Calculated properties

MS-PBEl predicts that a (010)-cut slab of Ca6Pd5Ag (parent-cubic {110} orientation, with a thickness of about 15 Å) (remark: doubtful) has a density of states within about 0.2 eV of the Fermi level of 0.321 states/eV per atom.

r2SCAN meta-GGA gives the (11-20) surface of Sr2CuSi (R3m) (6.2 Å film) a surface energy of 0.7 J/m².

HSE06 hybrid DFT predicts that the (110) HfAg4Zn5 surface (P4/mmm, No. 123) (6.5-Å-thick slab) has a theoretical band gap of 0.0 eV.

r2SCAN+D3(BJ) predicts that Zr2RuGe2 (P4/mbm, No. 127) has a volume of 17 Å³ per atom.

vdW-DF3-opt1 predicts that the (100) Pd2CuIn surface (I4/mmm, No. 139) (6.1-Å-thick slab) has a theoretical band gap of 0.0 eV.

DFT-LDA gives In substituting for Ag (next to 7 Ag and 6 Cu) in Ag5Cu3 (Pmm2) (1 in 20) (remark: doubtful: it includes the strain energy of another functional's geometry) a substitution energy of -0.3 eV.

r2SCAN meta-GGA predicts that Zr3TiN4 (I4/mmm, No. 139) has a density of states within about 0.4 eV of the Fermi level of 0.397 states/eV per atom.

HSEsol gives the (100) SrRhGa3 surface (I4mm, No. 107) (10.8-Å-thick slab) a work function of 3.6 eV.

GGA-PBEsol gives Cl substituting for Se in Cd8SeTe7 (P3m1) (1 in 4) (remark: doubtful: the moment doesn't fit the electron count, so bands are partly filled on this k-mesh) a net spin moment of the cell of 0.556 μB and a largest spin moment on one atom of 0.036 μB.

rSCAN gives Mg2BiPO6 (Cmcm, No. 63) (remark: doubtful: it includes the strain energy of another functional's geometry) a formation energy of -2.6 eV per atom.

GGA-PBEsol gives a neutral iron monovacancy (v_Fe) (site 3 of 6) in VFe14Ir (Cmmm, No. 65) (32-atom simulation cell) (remark: doubtful) a density of states within about 0.4 eV of the Fermi level of 0.908 states/eV per atom, a spin polarisation near the Fermi level of 10.23 %, a net spin moment of the cell of 57.84 μB and a largest spin moment on one atom of 2.458 μB.

DFT-LDA predicts that Bi substituting for Zn in ZnBF5 (C2/c) (1 in 4) (remark: doubtful: it includes the strain energy of another functional's geometry) has a substitution energy of 2.2 eV.

GGA-PBEsol predicts that phosphorus at the oxygen position (PO) in Y4In2O (P21/m, No. 11) (1/4 substitution) has a density of states within about 0.4 eV of the Fermi level of 0.741 states/eV per atom.

GGA-PBEsol gives the (110) surface of FePt4Pd (P4/mmm) (7.7 Å film) a surface energy of 2.3 J/m².

As measured, undoped GaSb (zinc blende, F-43m) has a band gap of 0.72 eV (300 K, optical absorption). B3PW91 gives chlorine at the antimony position (ClSb) in cubic GaSb (1/16 substitution) a theoretical widest gap near the Fermi level of 0.228 eV and a theoretical gap between filled and empty levels of 0.000 eV.

DFT-LDA gives In substituting for Mg in MgZnGaAl2 (I4mm) (1 in 5) (remark: doubtful: it includes the strain energy of another functional's geometry) a substitution energy of 0.5 eV.

GGA-PBEsol gives TaMnGe (P-62m, No. 189) a net magnetic moment of 0.2 μB per atom.

HSE12 gives AuBi2Sb (R-3m, No. 166) a density of states within about 0.4 eV of the Fermi level of 0.391 states/eV per atom.

PET-OMat-S (machine-learned potential) predicts that CoPtZn2 (Fm-3m) has a volume of 13 Å³ per atom.

r2SCAN meta-GGA predicts that sulfur at the oxygen position (SO) in Ca3BSbO3 (P63/mmc, No. 194) (1/18 substitution) has a lattice constant a of 5.197 Å, a lattice constant c of 12.80 Å, a mean distance from the doped site to its nearest neighbour of 1.794 Å and a change in volume per atom of 3.072 %.

r2SCAN meta-GGA predicts that Bi3SbSi6S18 (P3, No. 143) (remark: doubtful) has a hole mass (harmonic mean over directions) of 1.284 m_e.

GGA-PBEsol predicts that a (11-20)-cut slab of HgBiAs (ca. 8 Å thick, outermost mercury exchanged for cadmium) has an ionization potential of 4.1 eV.

PBEsol+DMFT predicts that Ru3Ir2Co (P-3m1, No. 164) has a theoretical band gap of 0.0 eV.

SevenNet-l3i5 (machine-learned potential) gives K2CdSnS4 (I-42m) a bulk modulus of 20 GPa.

HSE03 gives neutral interstitial aluminum (Al_i) in CaPtAuAl2 (P4/nmm, No. 129) (30-atom simulation cell) a density of states within about 0.4 eV of the Fermi level of 0.384 states/eV per atom.

GGA-PBEsol predicts that SrCuZn2Ga (Imm2, No. 44) has an elastic Debye temperature of 263.1 K.

HSE06 hybrid DFT gives BaPdAlSi2 (I-4m2, No. 119) a density of states within about 0.2 eV of the Fermi level of 0.238 states/eV per atom.

GGA-PBEsol gives gold at the iridium position (AuIr) in W6IrCo (Pm-3, No. 200) (1/4 substitution) (remark: doubtful) a net spin moment of the cell of 2.849 μB.

r2SCAN+rVV10 predicts that the (100) SrMg2Sn2 surface (P4/nmm, No. 129) (7.1-Å-thick slab) has a surface energy of 0.7 J/m².

WC predicts that niobium at the cadmium position (NbCd) in sphalerite-type CdTe (Nb doping level: 25%) (remark: doubtful: the moment doesn't fit the electron count, so bands are partly filled on this k-mesh) has a net spin moment of the cell of 2.782 μB and a largest spin moment on one atom of 1.575 μB.

DFT-LDA predicts that TaV2Ga (P4/mmm, No. 123) has a density of states within about 0.4 eV of the Fermi level of 0.867 states/eV per atom.

r2SCAN meta-GGA gives Te substituting for Se in LiAgGa2Se4 (I-4) (1 in 20) a lattice constant a of 5.970 Å, a lattice constant c of 10.95 Å, a mean distance from the doped site to its 4 nearest neighbours of 2.667 Å and a change in volume per atom of 1.204 %.